At the r²SCAN level, C substituting for N in GaAlNP (space group Pmc21) (1 in 8) shows a lattice constant a of 3.439 Å, a lattice constant b of 6.138 Å, a lattice constant c of 5.737 Å, a mean distance from the doped site to its 4 nearest neighbours of 1.965 Å and a change in volume per atom of 0.244 %. At the r²SCAN level, B<sub>C</sub> (site 2 of 2) in HfNb<sub>2</sub>Ti<sub>3</sub>C<sub>6</sub> (space group C2/m, monoclinic) (1 in 18) shows a lattice constant a of 5.452 Å, a lattice constant b of 9.441 Å, a lattice constant c of 5.426 Å, a mean distance from the doped site to its 6 nearest neighbours of 2.251 Å and a change in volume per atom of 0.577 %. According to r²SCAN, Co4NiCu2 (space group R3m) has a lattice constant a of 2.471 Å, a lattice constant c of 43.51 Å, a density of 9.130 g/cm³, a mean distance to the nearest neighbour of 2.459 Å and a shortest distance between two atoms of 2.431 Å. According to r²SCAN, Al<sub>Ge</sub> in CaPtGe (space group P2<sub>1</sub>/c, monoclinic) (25% Al) has a lattice constant a of 6.034 Å, a lattice constant b of 5.929 Å, a lattice constant c of 7.882 Å, a mean distance from the doped site to its 3 nearest neighbours of 2.449 Å and a change in volume per atom of 0.264 %. According to r²SCAN, S substituting for P in Sr4PSe2 (space group Cmcm) (1 in 6) has a lattice constant a of 4.333 Å, a lattice constant b of 14.36 Å, a lattice constant c of 14.73 Å, a mean distance from the doped site to its 6 nearest neighbours of 3.168 Å and a change in volume per atom of -0.032 %. According to PBEsol, Cd<sub>Al</sub> (next to 4 Cu) in CoCu<sub>3</sub>Al<sub>5</sub> (space group C2, monoclinic) (1 in 20) has a lattice constant a of 5.654 Å, a lattice constant b of 5.655 Å, a lattice constant c of 8.993 Å, a mean distance from the doped site to its 4 nearest neighbours of 2.507 Å and a change in volume per atom of 1.096 %. At the r²SCAN level, RbCaVCl<sub>6</sub> (space group P312, trigonal) shows a lattice constant a of 6.728 Å, a lattice constant c of 7.131 Å, a density of 2.312 g/cm³, a mean distance to the nearest neighbour of 2.534 Å and a mean distance from Cl to its nearest neighbour of 2.399 Å. According to PBEsol, Zn<sub>Cu</sub> (site 2 of 3) in Co<sub>2</sub>NiCu<sub>3</sub>Al<sub>6</sub> (space group Cm, monoclinic) (1 in 9) has a lattice constant a of 8.179 Å, a lattice constant b of 5.800 Å, a lattice constant c of 6.487 Å, a mean distance from the doped site to its 14 nearest neighbours of 2.701 Å and a change in volume per atom of 0.638 %. According to PBEsol, Co<sub>8</sub>Pt (space group I4/mmm, tetragonal) has a lattice constant a of 7.494 Å, a lattice constant c of 3.530 Å, a density of 11.17 g/cm³, a mean distance to the nearest neighbour of 2.418 Å and a mean distance from Co to its 12 nearest neighbours of 2.492 Å. At the r²SCAN level, Al substituting for Ge (site 6 of 8) in SnGe8Si3 (space group P1) (1 in 16) shows a lattice constant a of 4.010 Å, a lattice constant b of 6.990 Å, a lattice constant c of 10.68 Å, a mean distance from the doped site to its 4 nearest neighbours of 2.450 Å and a change in volume per atom of 0.550 %. At the r²SCAN level, Sr<sub>2</sub>GeN<sub>2</sub> (space group Cmce, orthorhombic) shows a lattice constant a of 5.430 Å, a lattice constant b of 11.37 Å, a lattice constant c of 12.19 Å, a density of 4.872 g/cm³, a mean distance to the nearest neighbour of 2.141 Å and a shortest distance between two atoms of 1.850 Å. Experiment gives Sr2GeN2 (Cmce) a = 5.441, b = 11.377, c = 12.229 Å (single crystal, 173 K, single-crystal X-ray diffraction, on the paper's own axes). At the r²SCAN level, Nb<sub>Zr</sub> (site 1 of 2) in ZrNiSi (space group Imm2, orthorhombic) (1 in 8) shows a lattice constant a of 3.919 Å, a lattice constant b of 6.591 Å, a lattice constant c of 6.856 Å, a mean distance from the doped site to its 12 nearest neighbours of 2.819 Å and a change in volume per atom of -1.561 %. At the rVV10 level, TaNbMo<sub>2</sub>S<sub>8</sub> (space group Pmm2, orthorhombic) shows a lattice constant a of 3.297 Å, a lattice constant b of 12.12 Å and a lattice constant c of 5.720 Å. At the r²SCAN level, In<sub>5</sub>Sn<sub>2</sub> (space group C2/m, monoclinic) shows a lattice constant a of 10.62 Å, a lattice constant b of 4.674 Å and a lattice constant c of 7.584 Å. At the PBEsol level, As<sub>Bi</sub> in Y<sub>2</sub>BiO<sub>2</sub> (space group I4/mmm, tetragonal) (1 in 5) shows a lattice constant a of 3.834 Å, a lattice constant c of 13.23 Å, a mean distance from the doped site to its 20 nearest neighbours of 3.744 Å and a change in volume per atom of -0.940 %. At the HSE06 level, Pb<sub>Mn</sub> in Na<sub>3</sub>Mn<sub>2</sub>SbO<sub>6</sub> (space group C2/m, monoclinic) (1 in 6) shows a lattice constant a of 5.611 Å, a lattice constant b of 9.654 Å, a lattice constant c of 5.768 Å, a mean distance from the doped site to its 6 nearest neighbours of 2.435 Å and a change in volume per atom of 4.615 %. At the PBEsol level, Ru substituting for Co in PuCo2 (space group Fd-3m) (6.25% Ru) (remark: doubtful) shows a lattice constant a of 6.952 Å, a mean distance from the doped site to its 6 nearest neighbours of 2.529 Å and a change in volume per atom of 1.341 %. According to r²SCAN, Pb<sub>Sn</sub> in K<sub>2</sub>NbSnO<sub>6</sub> (space group Fm-3m, cubic) (1 in 4) has a lattice constant a of 8.129 Å, a mean distance from the doped site to its 6 nearest neighbours of 2.125 Å and a change in volume per atom of 1.687 %. According to r²SCAN, As substituting for Sn in CaMgSn (space group P4/nmm) (1 in 8) has a lattice constant a of 4.591 Å, a lattice constant c of 7.672 Å, a mean distance from the doped site to its 9 nearest neighbours of 3.134 Å and a change in volume per atom of -1.874 %. According to PBEsol, Ti4CrAlC2 (space group P-6m2) has a lattice constant a of 2.991 Å, a lattice constant c of 13.52 Å, a density of 4.668 g/cm³, a mean distance to the nearest neighbour of 2.262 Å and a shortest distance between two atoms of 2.067 Å. At the r²SCAN level, Fe<sub>3</sub>Co (space group I4/mmm, tetragonal) shows a lattice constant a of 4.018 Å and a lattice constant c of 11.36 Å. According to r²SCAN, Hf<sub>2</sub>RuAu<sub>6</sub> (space group C2/m, monoclinic) has a lattice constant a of 13.05 Å, a lattice constant b of 3.869 Å, a lattice constant c of 6.693 Å, a density of 17.29 g/cm³, a mean distance to the nearest neighbour of 2.775 Å and a β of the conventional cell of 111.2 °. According to r²SCAN, As<sub>Si</sub> (site 3 of 3) in Ti<sub>13</sub>Si<sub>3</sub> (space group Pmm2, orthorhombic) (1 in 6) has a lattice constant a of 4.522 Å, a lattice constant b of 6.079 Å, a lattice constant c of 9.301 Å, a mean distance from the doped site to its 12 nearest neighbours of 2.841 Å and a change in volume per atom of 0.468 %. According to r²SCAN+D3(BJ), ZrMoSe<sub>4</sub> (space group Cm, monoclinic) has a lattice constant a of 16.50 Å, a lattice constant b of 3.492 Å, a lattice constant c of 12.11 Å, a density of 6.152 g/cm³, a mean distance to the nearest neighbour of 2.584 Å and a β of the conventional cell of 128.9 °.